Simulation summary

According to PBEsol, orthorhombic BaCaPd₂Al₄ (Amm2, No. 38) (remark: without LO-TO splitting) has a highest zone-center phonon frequency of 320 cm⁻¹.

At the PBEsol level, tetragonal Mg₂AgAlS₄ (I4̄2m, No. 121) (remark: without LO-TO splitting) shows a highest zone-center phonon frequency of 430 cm⁻¹.

According to HSE12, cubic CaZnAl (F4̄3m, No. 216) (remark: without LO-TO splitting) has a highest zone-center phonon frequency of 215 cm⁻¹.

According to r2SCAN, rhombohedral In₂Al₅Sb₇ (R3m, No. 160) (remark: without LO-TO splitting) has a highest zone-center phonon frequency of 328 cm⁻¹.

At the HSE06 level, monoclinic Pb₂Sn₂Se₂STe (Cm, No. 8) (+2% biaxial strain parallel to (001)) (remark: doubtful: the cells may differ in a second way, such as a distortion that only some of them made, so their differences needn't come from the stated change; without LO-TO splitting) shows a highest zone-center phonon frequency of 172 cm⁻¹.

According to SevenNet-0 (machine-learned potential), L12 FeCu₃ (Pm3̄m, No. 221) (remark: not the ground state; without LO-TO splitting) has a highest zone-center phonon frequency of 209 cm⁻¹.

At the PBEsol level, rhombohedral Ga₅PAsSb₃ (R3m, No. 160) (remark: without LO-TO splitting) shows a highest zone-center phonon frequency of 338 cm⁻¹.

According to HSE06, tetragonal Mg₂CuSn (P4/mmm, No. 123) (remark: doubtful: it relaxed to a cell whose proportions differ from the given one's by over 8%; without LO-TO splitting) has a highest zone-center phonon frequency of 265 cm⁻¹.

According to PBEsol, tetragonal MgAg₂SnS₄ (P4̄2m, No. 111) (-1% biaxial strain parallel to (001)) (remark: without LO-TO splitting) has a highest zone-center phonon frequency of 348 cm⁻¹.

According to r2SCAN, A7 elemental antimony (-3% biaxial strain parallel to (101̄0)) (remark: without LO-TO splitting) has a highest zone-center phonon frequency of 155 cm⁻¹. Measurements on unstrained Sb (R-3m) find a highest zone-centre phonon of 150.8 cm⁻¹ (single crystal, 290 K, femtosecond pump-probe reflectivity).

According to r2SCAN, orthorhombic Ir₂RhAl₃ (Cmmm, No. 65) (+1% biaxial strain parallel to (001)) (remark: without LO-TO splitting) has a highest zone-center phonon frequency of 359 cm⁻¹.

At the HSE06 level, HfNi2P2 (I4/mmm) (remark: without LO-TO splitting) shows a highest zone-center phonon frequency of 510 cm⁻¹.

At the PET-OMAD-S (machine-learned potential) level, tetragonal Au₃Ag₂ (I4/mmm, No. 139) (remark: without LO-TO splitting) shows a highest zone-center phonon frequency of 153 cm⁻¹.

According to PBEsol, monoclinic LuVO₄ (lutetium vanadate) (P2/c, No. 13) (remark: without LO-TO splitting) has a highest zone-center phonon frequency of 835 cm⁻¹. As measured, LuVO4 (I41/amd) has a highest zone-centre phonon of 901 cm⁻¹ (Raman).

At the LDA+SOC level, tetragonal Ti₂Mg (I4/mmm, No. 139) (remark: without LO-TO splitting) shows a highest zone-center phonon frequency of 289 cm⁻¹.

At the PET-OMAD-S (machine-learned potential) level, Zr2AgIn (Cmmm) (remark: without LO-TO splitting) shows a highest zone-center phonon frequency of 220 cm⁻¹.

According to PBEsol, orthorhombic YSc₂GaN₄ (Cmmm, No. 65) (-1.6% biaxial strain parallel to (001)) (remark: without LO-TO splitting) has a highest zone-center phonon frequency of 626 cm⁻¹.

At the r2SCAN level, rhombohedral Al₂CO (aluminium monoxycarbide) (R3̄m, No. 166) (3 GPa) (remark: without LO-TO splitting) shows a highest zone-center phonon frequency of 804 cm⁻¹.

According to r2SCAN, rhombohedral PbZrO3 (R3m) (remark: without LO-TO splitting) has a highest zone-center phonon frequency of 559 cm⁻¹.

At the PBEsol level, C15b CaMgNi₄ (remark: without LO-TO splitting) shows a highest zone-center phonon frequency of 299 cm⁻¹.

According to r2SCAN, cubic Zr₃TiO₈ (P4̄3m, No. 215) (-0.8% biaxial strain parallel to (001)) (remark: without LO-TO splitting) has a highest zone-center phonon frequency of 749 cm⁻¹.

At the PBEsol level, tetragonal Ta₄CoSi (I422, No. 97) (-0.8% [110] uniaxial strain) (remark: without LO-TO splitting) shows a highest zone-center phonon frequency of 436 cm⁻¹.

At the r2SCAN level, rhombohedral RbCrS₂ (R3m, No. 160) (remark: without LO-TO splitting) shows a highest zone-center phonon frequency of 332 cm⁻¹.

At the PET-OMat-S (machine-learned potential) level, hexagonal Ta₄Ni₃ (P6/mmm, No. 191) (remark: without LO-TO splitting) shows a highest zone-center phonon frequency of 330 cm⁻¹.

At the r²SCAN+D3(BJ)-ATM level, tetragonal YLuV₂O₈ (I4̄m2, No. 119) (remark: without LO-TO splitting) shows a highest zone-center phonon frequency of 926 cm⁻¹.

According to SevenNet-0 (machine-learned potential), Rb2AuCuSe2 (C2/m) (remark: without LO-TO splitting) has a highest zone-center phonon frequency of 260 cm⁻¹.

At the PBEsol level, orthorhombic Y₂InSbO₇ (Ama2, No. 40) (cell parameters taken from Y₂InBiO₇) (remark: without LO-TO splitting) shows a highest zone-center phonon frequency of 731 cm⁻¹.

At the PET-OMat-S (machine-learned potential) level, tetragonal YIrSi₃ (I4mm, No. 107) (remark: without LO-TO splitting) shows a highest zone-center phonon frequency of 406 cm⁻¹.

According to PBEsol, TaMoRuPt (Pmmm) (remark: without LO-TO splitting) has a highest zone-center phonon frequency of 225 cm⁻¹.

At the r²SCAN+D3(BJ) level, BaSiF6 (Fm-3m) (remark: without LO-TO splitting) shows a highest zone-center phonon frequency of 711 cm⁻¹.

At the r2SCAN level, orthorhombic AgInSTe (I2₁2₁2₁, No. 24) (remark: without LO-TO splitting) shows a highest zone-center phonon frequency of 290 cm⁻¹.

At the PBEsol level, orthorhombic Ba₄SbCl₅ (Immm, No. 71) (cell parameters taken from Ba₄AsCl₅) (remark: without LO-TO splitting) shows a highest zone-center phonon frequency of 187 cm⁻¹.